DFT results

- B1 InAs: PET-OMAD-S (machine-learned potential) atomic volume 22.6 Å³ per atom; vs experiment: InAs (F-43m): volume 27.79 Å³/atom (diffraction)
- orthorhombic ordered Rb0.5K0.5Ba0.5Sr2.5 (#38): DFT (PBEsol) atomic volume 58.0 Å³ per atom
- MoSiC2 (R3m): DFT (PBE) atomic volume 11.7 Å³ per atom
- GeP (C2/m): PET-OMAD-S+D3(BJ) (machine-learned potential) atomic volume 18.6 Å³ per atom; vs experiment: volume 20.75 Å³/atom (90 K, diffraction)
- trigonal rhenium tungsten molybdenum oxide ReWMoO9 (#156): DFT (PBEsol) atomic volume 13.6 Å³ per atom
- zircon TbVO4: DFT (PBEsol) atomic volume 13.3 Å³ per atom; vs experiment: volume 13.58 Å³/atom (diffraction)
- monoclinic lutetium aluminum gallium oxide LuAlGa2O6 (#8): DFT (PBEsol) atomic volume 11.8 Å³ per atom
- orthorhombic zirconium nitride ZrN (#71): SevenNet-l3i5 (machine-learned potential) atomic volume 12.3 Å³ per atom; vs experiment: ZrN (Fm-3m): volume 11.99 Å³/atom (diffraction)
- Sr2HfNbO6 (P21/c): DFT (PBEsol) atomic volume 13.2 Å³ per atom
- rhombohedral copper indium selenide CuInSe2 (#160): PET-OMat-S (machine-learned potential) atomic volume 25.3 Å³ per atom; vs experiment: CuInSe2 (I-42d): volume 24.26 Å³/atom (diffraction)
- triclinic Al2In4SbAs4P (#1): DFT (PBEsol) atomic volume 26.7 Å³ per atom
- ferroselite (FeSe2): DFT (PBE) (remark: doubtful) atomic volume 16.7 Å³ per atom; vs experiment: volume 16.51 Å³/atom (148 K, diffraction)
- cubic TaFe intermetallic (#221): r2SCAN meta-GGA atomic volume 14.5 Å³ per atom
- c-Si: r2SCAN meta-GGA atomic volume 20.2 Å³ per atom; vs experiment: volume 20.02 Å³/atom (298 K, diffraction)
- tetragonal Ag2LiZn intermetallic (#123): AM05 atomic volume 14.8 Å³ per atom
- Ta4WC5 (Immm): DFT (PBEsol) atomic volume 10.8 Å³ per atom
- orthorhombic indium gallium arsenide InGa2As3 (#44): r2SCAN+D3(BJ)-ATM atomic volume 24.3 Å³ per atom
- hexagonal gallium sulfide GaS (#186): PBE+D3(BJ) atomic volume 21.7 Å³ per atom; vs experiment: GaS (P63/mmc): volume 21.57 Å³/atom (diffraction)
- rhombohedral ordered Ga0.5Al0.5P0.5Sb0.5 (#160): DFT (PBE) atomic volume 25.5 Å³ per atom
- rhombohedral lithium magnesium manganese oxide LiMg2Mn3O8 (#160): DFT (PBEsol) atomic volume 9.8 Å³ per atom
- cubic Ag (#225): DFT (PBE) atomic volume 17.8 Å³ per atom; vs experiment: volume 16.87 Å³/atom (diffraction)
- rhombohedral AgInAsI (#160): PET-OMat-S+D3(BJ) (machine-learned potential) atomic volume 31.3 Å³ per atom
- Cd6ZnHg3Se2Te8 (C2): DFT (PBEsol) atomic volume 31.9 Å³ per atom
- cubic CoSbS (#198): DFT (PBEsol) atomic volume 15.9 Å³ per atom; vs experiment: CoSbS (Pmn21): volume 17.15 Å³/atom (diffraction)
- trigonal magnesium mercury zinc sulfide MgHgZnS3 (#156): DFT (PBE) atomic volume 23.7 Å³ per atom
- B1 AlN: r2SCAN meta-GGA atomic volume 8.2 Å³ per atom; vs experiment: AlN (P63mc): volume 10.43 Å³/atom (diffraction)
- tetragonal hafnium tantalum carbide Hf2TaC3 (#139): SevenNet-0 (machine-learned potential) atomic volume 12.0 Å³ per atom
- tetragonal ordered Sc0.5Al0.5N (#123): vdW-DF2 atomic volume 10.8 Å³ per atom
- monoclinic ordered Sc0.5In0.125Al0.375N (#10): PET-OMAD-S (machine-learned potential) atomic volume 10.4 Å³ per atom
- orthorhombic GaTeCl (#58): PBE+D3(BJ) atomic volume 28.3 Å³ per atom; vs experiment: volume 28.80 Å³/atom (diffraction)
- TlAlPSb (P3m1): r2SCAN meta-GGA atomic volume 27.9 Å³ per atom
- trigonal cesium cadmium lead fluoride Cs3Cd2PbF9 (#164): PW91 atomic volume 20.2 Å³ per atom